First-principles data

Experimentally, InAs (F-43m) has a band gap of 0.36 eV (sphalerite, at Γ). According to DFT (LDA), zinc-blende InAs (F-43m) has a calculated bandgap energy of 0.0 eV.

According to DFT-PBEsol, WNbSi4 (P4/mmm) (at the lattice parameters of VWSi4) (remark: doubtful) has a c-axis Drude plasma frequency of 2.614 eV.

At the MACE-MPA-0 (machine-learned potential) level, ZrHfGeSi (P4/mmm) shows a G_VRH of 58.77 GPa, a Hill Young's modulus EH of 149.4 GPa, an elastic stiffness constant C11 of 185.5 GPa, an elastic stiffness constant C12 of 121.9 GPa, an elastic stiffness constant C13 of 22.90 GPa and an elastic stiffness constant C33 of 272.2 GPa.

According to HSE06@PBE, caesium peroxide (Immm) has a calculated bandgap energy of 3.4 eV.

According to PET-OMat-S (machine-learned potential), half-Heusler SnCoV has a softest optical mode frequency at q = 0 (negative if unstable) of 212.0 cm⁻¹.

At the PET-OMAD-S (machine-learned potential) level, γ-molybdenum monocarbide (P-6m2) shows a G_VRH of 212.0 GPa, a Hill Young's modulus EH of 522.1 GPa, an elastic stiffness constant C11 of 562.1 GPa, an elastic stiffness constant C12 of 166.4 GPa, an elastic stiffness constant C13 of 181.8 GPa and an elastic stiffness constant C33 of 757.9 GPa.

At the DFT-PBEsol level, WSiC2 (P3m1) shows a ΔHf of 0.3 eV atom⁻¹.

At the DFT-r2SCAN level, kotulskite (PdTe) (P63/mmc) (+0.75% biaxial strain in the (0001) plane) shows a D(E) averaged from about 0.2 eV below to about 0.2 eV above EF of 0.505 states/eV per atom, a mean Fermi velocity ⟨vF⟩ of 5.798 10⁵ m/s, a Drude plasma energy ħω_p averaged over directions of 5.669 eV, an unscreened plasma energy in the basal plane of 5.153 eV, a c-axis Drude plasma frequency of 6.580 eV and a direction-averaged ρλ of 10.19 10⁻¹⁶ Ω m².

In experiments on CsCl (CsCl structure, Pm-3m) at ambient pressure, the C12 is 9.2 GPa (single crystal, 298 K, adiabatic, ultrasonic). In experiments on CsCl (CsCl type, Pm-3m) at ambient pressure, the shear modulus is 10.14 GPa (286 K, Hill average from single-crystal constants, ultrasonic pulse). In experiments on CsCl (Pm-3m) at ambient pressure, the C11 is 36.44 GPa (single crystal, 298 K) and the C44 is 8 GPa (single crystal, 293 K, ultrasonic). In experiments on CsCl (cubic, Pm-3m) at ambient pressure, the Young's modulus is 25 GPa (polycrystal, 293 K). At the DFT-PBEsol level, alpha-caesium chloride (Pm-3m) (at 1.5 GPa) shows a G_VRH of 14.60 GPa, a Hill Young's modulus EH of 36.95 GPa, an elastic stiffness constant C11 of 46.21 GPa, an elastic stiffness constant C12 of 16.28 GPa and an elastic stiffness constant C44 of 14.36 GPa.

According to optB88-vdW, rocksalt lanthanum monosulphide (Fm-3m) ((001) plane strained biaxially by +1%) has a D(E) averaged from about 0.2 eV below to about 0.2 eV above EF of 0.507 states/eV per atom, a mean Fermi velocity ⟨vF⟩ of 8.052 10⁵ m/s, a ΔE vs. the undeformed cell of 3.547 meV per atom and a half-trace of the in-plane stress tensor (compression negative) of 2.115 GPa.

Experimentally, GaSb (F-43m) has a bulk modulus of 56.4 GPa (single crystal, 298 K, from single-crystal elastic constants). According to DFT-PBEsol, cubic gallium(III) antimonide has a K0 of 52 GPa.

At the PET-OMAD-S (machine-learned potential) level, AlTi2N (P63/mmc) shows a cell volume per atom of 13 Å³ per atom.

At the DFT-PBEsol level, Sc3PbC (Pm-3m) (remark: without LO-TO splitting) shows a top zone-centre optical mode of 503 cm⁻¹.

Measurements on MoB2 (P6/mmm) find a = 3.039 Å (powder, 300 K, X-ray diffraction) and a density of 7.78 g/cm³ (AlB2 type, X-ray density). At the DFT-PBEsol level, alpha-molybdenum diboride shows a cell parameter a of 3.020 Å, a lattice parameter c of 3.280 Å, a ρ_calc of 7.533 g/cm³, an average nearest-neighbour interatomic distance of 1.961 Å, a shortest Mo–X distance (X in the first shell) of 2.394 Å and a longest Mo bond length in the first coordination shell of 2.394 Å.

In the lab, HfN (Fm-3m) shows a = 4.52 Å (fcc) and a density of 13.8 g/cm³. According to DFT-PBEsol, rocksalt hafnium(III) nitride has a cell parameter a of 4.501 Å, a ρ_calc of 14.02 g/cm³, an average nearest-neighbour interatomic distance of 2.251 Å and an average distance between Hf and its 6 nearest neighbours of 2.251 Å.

According to PET-OMAD-S (machine-learned potential), Ir2AgY3 (P-3m1) has a ΔHf of -0.7 eV atom⁻¹.